PET-OMAD-S (machine-learned potential) gives Sc4Hf2TlIn (P4/mmm) a volume of 22.2 Å³/atom. PBEsol predicts that Hf4CrC2Te (P-6m2) has a volume of 16.3 Å³/atom. As measured, unstrained Li2Si3O7 (Pbcm) has a volume of 11.95 Å³/atom (298 K, diffraction). PBEsol gives Li2Si3O7 (Pbcm) (+1.6% [100] uniaxial strain) a volume of 12.1 Å³/atom. r2SCAN gives V7Mo2 (C2/m) a volume of 13.8 Å³/atom.